MoP [P-6m2], +1% biaxial strain in the (0001) plane by SevenNet-0 (machine-learned potential) -> volume per atom 14.7 Å³/atom; vs observed: unstrained MoP (P-6m2): volume 14.35 Å³/atom (diffraction)
monoclinic Sc$_{3}$InB$_{2}$N$_{6}$ [C2] by DFT-r2SCAN -> volume per atom 12.6 Å³/atom